First-principles data

C₄H₁₂Br₄FeP (space group F4̄3m, no. 216) | r2SCAN+D3(BJ) | energy of formation: -0.47 eV/atom
Na3Ba3Sb2Bi (space group P-62m), +3.6% shear strain between [11-20] and [0001] | GLLB-SC | hole mass (harmonic mean over directions): 0.306 m_e
intermetallic Ti₆CrAl₅ (space group P2/m, no. 10) | MACE-MPA-0 (machine-learned potential) | shear modulus (Hill average): 55.13 GPa | Young's modulus (Hill average): 144.4 GPa | Poisson's ratio (Hill average): 0.309 | longitudinal speed of sound in a polycrystal: 6.958 km/s | transverse speed of sound in a polycrystal: 3.655 km/s | elastic Debye temperature: 484.0 K
As₃Be₂PSi₂ (space group C2, no. 5) | GGA-PBEsol | mean electron mass: 0.35 m_e
NbPt3S8 (space group P-3m1) | PBEsol+DMFT | largest lasting moment of a d shell in the paramagnet: 0.232 μB | largest instantaneous moment of a d shell: 1.681 μB | mass enhancement of the quasiparticles: 1.158
ramsdellite titanium dioxide | GFN1-xTB (tight binding) | volume: 9.8 Å³/atom; vs experiment: volume 11.43 Å³/atom (diffraction)
intermetallic Sr₂CdAg₄Ga₃ (space group P4̄m2, no. 115) | GGA-PBEsol | reflectance at 589 nm: 76.05 % | refractive index at 589 nm: 1.156 | extinction coefficient at 589 nm: 3.828 | refractive index at 193 nm: 0.850 | extinction coefficient at 193 nm: 1.655
intermetallic CaAuGa₆ (space group P4/mmm, no. 123), +3% (001) biaxial strain | r²SCAN | lattice constant a: 4.542 Å | lattice constant c: 7.754 Å | density: 6.804 g/cm³ | mean distance to the nearest neighbour: 2.669 Å | shortest distance from Ca to its first shell of neighbours: 3.380 Å | strain normal to the (001) plane: -3.461 %